Within DFT-r2SCAN, Cs2SrF4 (I4/mmm, no. 139) (under 4 GPa) is found to have a volume per atom of 21.8 Å^3/atom.
Within DFT (LDA), 1T-HfS2 (shear strain of +4.5% between the [1-100] and [11-20] directions) is found to have a theoretical minimum direct band gap of 1.640 eV.
Within DFT-HSE06, Fr2BaCl4 (I4/mmm) is found to have a lowest Γ-point phonon frequency excluding acoustic modes (imaginary reported as negative) of -32.11 1/cm.
FeRh2In (R-3m, no. 166) (biaxially strained by -1% in the (0001) plane) was studied in DFT-r2SCAN (remark: not the ground state), where its strain component in the direction normal to (0001) equals 0.926 %.
Within r2SCAN-L, HfNbSe2Te2 (P-3m1, no. 164) (at the lattice parameters of HfTiSe2Te2) is found to have a density of states within about 0.2 eV of the Fermi energy of 0.571 states/eV per atom.
BaCdF4 (Cmc21) was studied in DD-PBE0+SOC, where its theoretical band gap equals 8.66 eV.
Hf2PtS4Se2 (C2/m, no. 12) was studied in r2SCAN+D3(BJ), where its heat of formation equals -1.33 eV atom⁻¹.
Within DFT-r2SCAN, CuAgB2S4 (I-4, no. 82) (biaxially strained by +2.4% in the (100) plane) is found to have a volume per atom of 15.5 Å^3/atom.
Within MS0, BeO (P42/mnm) (+2% uniaxial strain along [110]) is found to have a volume per atom of 7.2 Å^3/atom. When unstrained BeO (P42/mnm) is measured, the volume is 6.97 Å³/atom (diffraction).
Within r2SCAN+SOC, ordered Sn0.4Ge0.2Si0.4 (R-3m, no. 166) (biaxially strained by +1.6% in the (0001) plane) is found to have a volume per atom of 26.8 Å^3/atom.
Within DFT-r2SCAN, GaAl2P2N (Imm2, no. 44) is found to have a D_calc of 3.293 g/cm3, an average nearest-neighbor distance of 2.168 Å, a cell parameter a of 3.613 Å, a lattice parameter b of 3.667 Å, a c-axis length of 15.20 Å and an average nearest-neighbor distance at the 4-coordinate N site of 2.047 Å.
Within DFT-HSE06, RuCo3Ni2 (P3m1, no. 156) (remark: doubtful) is found to have a heat of formation of -0.04 eV atom⁻¹.